First-principles data

In experiments on CuNbO3 (C2/m), the band gap is 2.0 eV. According to DFT-HSE06, CuNbO3 (space group C2/m) has a calculated band gap of 2.36 eV.
According to DFT-PBEsol, Cd4SSe2Te (space group C2/m, no. 12) has an enthalpy of formation of -0.43 eV per atom.
According to DFT-HSE06, Zn9Al2Ga (space group P-1, no. 2) has an enthalpy of formation of 0.04 eV per atom.
At the WC level, Lu2RuNi3 (space group R-3m, no. 166) shows a DOS near EF (about ±0.2 eV) of 0.928 states/eV per atom.
At the HSE06+BSE level, BaPbF6 (space group R-3) (+4.5% shear strain between [1-100] and [0001]) shows a binding energy of the lowest zero-momentum exciton of 2.105 eV, an E_opt (first bright exciton) of 3.696 eV and a refractive index at λ = 589 nm from the Bethe–Salpeter equation of 1.732.
At the DFT-HSE06 level, Zr2AgGa (space group P4/mmm, no. 123) shows a compression modulus of 110 GPa.
According to DFT-HSE06, As2Te2Se (space group P2_1/m, no. 11) (remark: doubtful) has a DOS near EF (about ±0.2 eV) of 0.184 states/eV per atom.
At the DFT-PBEsol level, VIr3 (space group Pmmn, no. 59) shows an electron-phonon coupling parameter of 0.361 and an electronic mean free path at T = 300 K of 6.651 nm.
According to DFT (LDA), Ta3Ru4Cu (space group Pmmm, no. 47) (remark: doubtful: it includes the strain energy of another functional's geometry) has an enthalpy of formation of -0.25 eV per atom.
As measured, PbSe (Fm-3m) has a volume of 28.71 Å³/atom (diffraction). According to DFT-PBEsol, rock-salt PbSe (space group Fm-3m) has an atomic volume of 28.3 Å³/atom.
According to PET-OMat-S+D3(BJ) (machine-learned potential), InGa3Sb4 (space group P-43m) has a Voigt–Reuss–Hill shear modulus of 24.87 GPa, an E_VRH of 63.38 GPa, an elastic modulus C11 of 68.71 GPa, an elastic modulus C12 of 35.87 GPa, an elastic modulus C44 of 32.84 GPa and a Poisson's ratio (Hill) of 0.274.
According to PET-MAD-S 1.6 (machine-learned potential), BaLaAg2Sb2 (space group P-3m1, no. 164) has an enthalpy of formation of -0.90 eV per atom.